| formula | space group | system | method | remark | volume [Å^3/atom] | experimental value |
|---|---|---|---|---|---|---|
| Ni₆SiSb | P4/mmm, #123 | - | MACE-MPA-0 (machine-learned potential) | - | 11.8 | - |
| CdSe | R3m | - | Stillinger-Weber (force field) | - | 27.7 | CdSe (P63mc): volume = 28.05 Å³/atom (diffraction) |
| trigonal BaSi₂ | - | under uniaxial strain of -3% in the [11̄00] direction | r²SCAN | - | 25.2 | unstrained BaSi2 (P-3m1): volume = 25.20 Å³/atom (diffraction) |
| TiRuNi₃Al₃ | Amm2, #38 | under uniaxial strain of +1.6% in the [100] direction | r²SCAN | - | 12.7 | - |
| Sc₆Sb₄SeS | C2, #5 | - | r²SCAN | - | 23.4 | - |
| Ag₃CuSe₂ | R3̄m, #166 | - | PET-OMAD-S (machine-learned potential) | - | 27.0 | - |
| W₂Nb₂C₃ | C2/m, #12 | - | MACE-MPA-0 (machine-learned potential) | - | 12.1 | - |
| Cd₂Hg₂ZnSe₅ | I4̄m2, #119 | under uniaxial strain of -2% in the [001] direction | PET-OMAD-S (machine-learned potential) | - | 27.1 | - |
| Ca₂Ir₃As₄ | P4mm, #99 | under uniaxial strain of +1.5% in the [001] direction | PBEsol | - | 18.8 | - |
| Ti₂Cl₃Br₃ | Amm2, #38 | - | rev-vdW-DF2 | - | 25.8 | - |
| MgIrRuFeC | Pmmm | - | r2SCAN+rVV10 | not the ground state | 12.7 | - |
| Sr₂AlNbO₆ | P4/mmm, #123 | under uniaxial strain of +1% in the [001] direction | PBEsol | - | 12.0 | - |